DFT results

1. Pd₈Sn₃Pb (Pm), -2% strain applied along the [100] axis: DFT (r2SCAN) longest distance from Pd to its first shell of neighbours 3.269 Å
2. NpNi₂Si₂ (I4/mmm): DFT (PBEsol) (remark: not the ground state) density of states within about 0.2 eV of the Fermi level 1.935 states/eV per atom, spin polarisation near the Fermi level 56.02 %, largest spin moment on one atom 3.172 μB
3. Ag₂CoSnS₄ (I4̄), -1% isotropic strain within the (001) plane: hybrid DFT (HSE06) net magnetic moment 0.00 μB/atom
4. EuMg2Au2 (I4/mmm): MACE-MPA-0 (machine-learned potential) elastic constant C44 22.96 GPa, Poisson's ratio (Hill average) 0.350
5. PdCuAuIn (Pmmm): vdW-DF2 formation energy -0.16 eV/atom
6. zeta′-Au₅Sn, strained +4.5% in shear between [0001] and [11̄00]: MS-PBEl (remark: doubtful) energy relative to the unstrained cell 4.013 meV/atom
7. ZrTa₅B₆ (C2/m), -1% isotropic strain within the (001) plane: DFT (r2SCAN) density of states within about 0.4 eV of the Fermi level 0.188 states/eV per atom, energy relative to the unstrained cell 4.095 meV/atom, mean in-plane stress, positive in tension -5.244 GPa
8. VMoFe (P4/nmm), fixed VCrFe cell: DFT (PBEsol) density of states within about 0.2 eV of the Fermi level 0.687 states/eV per atom, spin polarisation near the Fermi level -9.87 %, largest spin moment on one atom 1.548 μB, magnetocrystalline anisotropy (positive for an easy axis) -0.037 meV/atom, magnetocrystalline anisotropy per volume (positive for an easy axis) -0.512 MJ/m³, orbital moment of the most magnetic element 0.029 μB
9. MnRuBr6 (C2/m): MVS net magnetic moment 0.87 μB/atom
10. La₃Ru₂Pb₃ (C2/m): WC density of states within about 0.2 eV of the Fermi level 0.619 states/eV per atom
11. CsIBr2 (P63/mmc): DFT (PBEsol) formation energy -1.15 eV/atom
12. MoCoGe (Pnma), 6 GPa: DFT (r2SCAN) volume 12.9 Å³/atom
13. MnFe₈Pd₃ (Pmmm): hybrid DFT (HSE06) volume 14.0 Å³/atom
14. NbPtS₄ (P2/m): PBEsol+DMFT largest lasting moment of a d shell in the paramagnet 0.349 μB, largest instantaneous moment of a d shell 1.682 μB, mass enhancement of the quasiparticles 1.216
15. Al6Se5S (P3m1): rev-vdW-DF2 lowest optical phonon at the zone centre (negative if imaginary) 18.13 cm⁻¹
16. C20H20F6O4PS12 (P-1): r2SCAN+D3(BJ) lattice constant a 5.676 Å, lattice constant b 8.897 Å, lattice constant c 15.89 Å, density 1.925 g/cm³, mean distance to the nearest neighbour 1.326 Å, shortest distance from H to its first shell of neighbours 1.085 Å; vs expt.: a = 5.781, b = 9.22, c = 15.784 Å (single crystal, 293 K, single-crystal X-ray diffraction, on the paper's own axes)
17. SnS (P2₁/m), -1.5% isotropic strain within the (010) plane: DFT (r2SCAN) energy relative to the unstrained cell 1.760 meV/atom, mean in-plane stress, positive in tension -0.714 GPa
18. MnP-type PdGe (Pnma), at 5 GPa: DFT (r2SCAN) density of states within about 0.2 eV of the Fermi level 0.225 states/eV per atom
19. NiGe₂ (Cmce), -2% isotropic strain within the (010) plane: MACE-MPA-0 (machine-learned potential) energy relative to the unstrained cell 7.576 meV/atom, mean in-plane stress, positive in tension -4.045 GPa
20. Ca₂Ni₃As (R3̄m): DFT (PBEsol) density of states within about 0.2 eV of the Fermi level 0.552 states/eV per atom
21. CuSnOS (P4/nmm): r2SCAN+rVV10 formation energy -0.64 eV/atom
22. Fe₂Pd₂Ni₅ (C2/m), under biaxial strain of +3% in the (010) plane, other dimensions fixed: SevenNet-l3i5 (machine-learned potential) energy relative to the unstrained cell 25.58 meV/atom, mean in-plane stress, positive in tension 10.53 GPa
23. AlBSb₂ (R3m), +1.5% isotropic strain within the (101̄0) plane: BLYP density of states within about 0.2 eV of the Fermi level 0.025 states/eV per atom
24. Mg₂ZnHg₃O₆ (C2/m): MACE-MPA-0 (machine-learned potential) formation energy -1.40 eV/atom